Computed values

formula  symmetry  method  remark  calculated bandgap energy [eV]  observed
DyLuO$_{2}$S  P3m1, No. 156  HSE06  4f levels left out  4.2  -
Cs$_{3}$WO$_{3}$N  P2$_{1}$2$_{1}$2$_{1}$, No. 19  HSE06  -  4.3  -
PbPt$_{2}$GaAl$_{3}$O$_{11}$  P6$_{3}$mc, No. 186  HSE06  -  2.4  -
Mg$_{3}$InN$_{3}$  P2/m, No. 10  r²SCAN  -  1.4  -
chalcopyrite CuFeS$_{2}$  -  HSE06  -  1.6  band gap = 0.53 eV (chalcopyrite, 298 K)
PbDyBi$_{3}$Si$_{3}$O$_{13}$  P$\bar{3}$, No. 147  HSE06  4f levels left out  4.9  -
Ni2Al3Ge  Pn-3m  r²SCAN  -  0.0  -
MgIn$_{4}$P$_{4}$Te  Imm2, No. 44  HSE06  -  1.6  -
GaAlTeO6  P-421m  HSE06  -  3.8  -
TlBiO$_{2}$  P2/c, No. 13  HSE06  -  1.8  -
Ga$_{2}$TeSe  P6$_{3}$mc, No. 186  TASK  -  1.6  GaTe0.5Se0.5 (alloy, monoclinic, C2/m): band gap = 1.8 eV (nanostructure, photoluminescence)
NbMn$_{2}$Co$_{4}$Al  P4/mmm, No. 123  r²SCAN  -  0.0  -
Cs7NbBi2Sb2  Pmn21  HSE06  -  1.2  -
GaHf2SbO8  Immm  r²SCAN  -  2.8  -
K$_{2}$HgCl$_{4}$  Pbam, No. 55  DD-r²SCANH with spin-orbit coupling  -  5.3  -
TlInGaPb$_{3}$  Pmmn, No. 59  r²SCAN  -  0.0  -